Simulation summary

r²SCAN gives A15 IrV3 a ΔEf of -0.57 eV atom⁻¹.
r²SCAN predicts that trigonal ordered Mg0.2Zn0.8S in P3m1, trigonal has a fraction of the positive contribution to thermal expansion canceled by modes with negative Grüneisen parameters at 300 K (r2SCAN) of 25 % and a thermoelastic relaxation strength ΔTE (r²SCAN, T = 300 K) of 3.65 parts per thousand.
r²SCAN gives La2CuGa in Pmmn a V/N of 24.9 Å³/atom.
linear response in r2SCAN predicts that orthorhombic NOTi4 in Fdd2, orthorhombic (spin-orbit: if heavy) has an electron-phonon interaction constant λ of 0.41.
r²SCAN predicts that monoclinic BaY2F8 (BYF) in C2/m, monoclinic has a V/N of 14.0 Å³/atom.
Boltzmann equation in r2SCAN, with Ca's mass set to 87.6 predicts that orthorhombic CaB4O7 (calcium tetraborate) in Pmn21, orthorhombic (temperature: 300, mass of: Ca, mass: 87.6) has a r2SCAN Boltzmann-transport lattice thermal conductivity κ_lat at 300 K, averaged over x, y and z, with the mass of one element artificially changed of 7.91 W/m-K, a largest eigenvalue of κ_lat (r2SCAN, phonon BTE, T = 300 K, one element's mass altered) of 9.17 W/m-K, a lowest directional κL at 300 K (r2SCAN, phonon BTE, mass of one element altered) of 5.71 W/m-K, a lattice thermal conductivity anisotropy κ_max/κ_min at 300 K with one element's mass changed (BTE, r2SCAN) of 1.61, a κ_lat (avg., isotopically pure, 300 K, r2SCAN-BTE, mass of one element modified) of 8.20 W/m-K and an average frequency-normalised phonon broadening at 300 K from Boltzmann transport in r2SCAN with a modified mass for one element of 1.20 %.
r²SCAN gives trigonal AlCo2 in P-3m1, trigonal a shear elastic modulus of 108 GPa and an elastic modulus of 269 GPa.
r²SCAN predicts that tetragonal CuIn3Mg4 in P4/mmm, tetragonal has a shear elastic modulus of 17 GPa and an elastic modulus of 47 GPa.
r2SCAN+rVV10 gives Ga2AlTe3 in C2/m a net magnetization of 0.00 μ_B/atom.
r2SCAN+rVV10 predicts that hexagonal NaNbO2 in P63/mmc, hexagonal has a ΔEf of -2.52 eV atom⁻¹.
HSE06, with r2SCAN's spin-orbit correction gives orthorhombic SrAl2S4 (strontium thioaluminate) in Cccm, orthorhombic a theoretical photodiode Eg of 4.99 eV.
r²SCAN gives hexagonal InN3Zr4 in P63/mmc, hexagonal a shear elastic modulus of 112 GPa and an elastic modulus of 280 GPa.
G₀W₀@r2SCAN, with spin-orbit coupling where it matters, averaged at 300 K, over all directions predicts that tetragonal LiBS2 (lithium metathioborate) in I-42d, tetragonal (start: r²SCAN, carriers: holes) has a G₀W₀ mean hole effective mass mh* of 0.52 m0.
an optimally tuned hybrid with spin-orbit coupling predicts that monoclinic Ag2CdSSe3Si in Cm, monoclinic has a theoretical band gap Eg of 1.95 eV.
r²SCAN predicts that La2Ni2Au in Cmmm has a calculated density of 9.18 g/cc, an energy above the lowest-energy combination of other phases of 11 meV per atom, a cohesion energy of 4.62 eV atom⁻¹ and a N(EF) of 0.75 per eV per atom.
r2SCAN+rVV10 predicts that Ti2Te3S3 in Pm has a V/N of 23.2 Å³/atom.
HSEsol predicts that Lu2MoO6 in C2/c has a ΔEf of -3.05 eV atom⁻¹.
r²SCAN gives the (01-12) surface of YCo3 in R-3m a surface energy of 1.70 J/m2.
a learned potential, at 300 K with vibrations, on a structure that the potential relaxed and DFT didn't gives tetragonal C4HfZr4 in I4/m, tetragonal a mean atomic volume at T = 300 K from a machine-learned force field with lattice vibrations of 14.32 Å³/atom.
r²SCAN gives niobium tin carbide MAX phase a ratio of the second-largest to the largest principal plasma energy of 1, an α_sol (flat surface) of 40 %, a light transmittance τv of a layer of thickness 200 nm under daylight illumination of 0.00 %, a plasmonic quality factor −ε1/ε2 at 555 nm of 0.00, a 555 nm reflectivity of 44 % and a 555 nm reflectivity contrast between light polarizations of 20 points.
r²SCAN gives the (0001) surface of Bi6ZrO12 in R-3 (remark: perhaps lowered by a distortion) a surface energy of 0.43 J/m2.
r²SCAN gives a (010) slab of orthorhombic CdHfO3 (cadmium hafnate) in Pnma, orthorhombic a surface energy of 1.27 J/m2.
HSE06+D3 gives GaSiTe3 in P-31m a theoretical min. direct gap of 0.67 eV, a theoretical band-gap energy (incl. SOC) of 0.13 eV, a calculated density of 5.88 g/cc and an energy above the lowest-energy combination of other phases of 23 meV per atom.
r2SCAN+rVV10 gives mercury indium sulfide thiospinel a phonon thermal conductivity κph in the direction where it is highest, from the Boltzmann equation with r2SCAN at 300 K of 1.70 W/m-K.
r2SCAN+rVV10 predicts that tetragonal AgCuSiTe4Zn in I-4, tetragonal has a ΔEf of -0.18 eV atom⁻¹.
r²SCAN predicts that orthorhombic CaCd2Pt in Pnma, orthorhombic has a shear elastic modulus of 25 GPa and an elastic modulus of 66 GPa.
r2SCAN+rVV10 gives β-N2SZr2 a V/N of 14.5 Å³/atom. Measurements on it find a volume of 14.47 Å³/atom (diffraction).
the Boltzmann equation for a metal (r2SCAN, scaled by Ziman's formula, with PBEsol's spin-orbit correction) gives cubic NbRe2Ti in Fm-3m, cubic a phonon-limited electrical resistivity at 77 K from the Ziman formula of 0.80 μΩ cm.
r²SCAN predicts that a (130) slab of orthorhombic N4Ti6Zn in Cmcm, orthorhombic has a surface energy of 1.75 J/m2.
r²SCAN predicts that monoclinic S7Sc5 in C2/m, monoclinic has a r2SCAN resistivity of a square wire of width 8 nm at 300 K, including any spin-orbit correction of 57.7 μΩ cm, an electron transport relaxation time τtr at 300 K (Drude model, r2SCAN, incl. any SOC correction) of 14.2 fs, a phonon-limited resistivity at 77 K from the Ziman formula (r2SCAN, including any spin-orbit correction) of 8.28 μΩ cm, an unscreened free-carrier plasma energy (r2SCAN meta-GGA, any SOC correction included) of 2.05 eV, a relative increase in electron-phonon resistivity with temperature at 300 K in r²SCAN (spin-orbit correction included, if any) of 0.395 % per K and a ratio of the resistivity along the least conductive direction to that along the most conductive of 10.36.
r2SCAN's bands fitted to HSE06's (with spin-orbit coupling) gives orthorhombic GeLi2Se3 in Cmc21, orthorhombic an Eg of the adopted band structure in HSE06 with spin-orbit interaction of 2.49 eV.
r²SCAN predicts that trigonal Sc2C (discandium carbide) in P-3m1, trigonal has a V/N of 18.0 Å³/atom.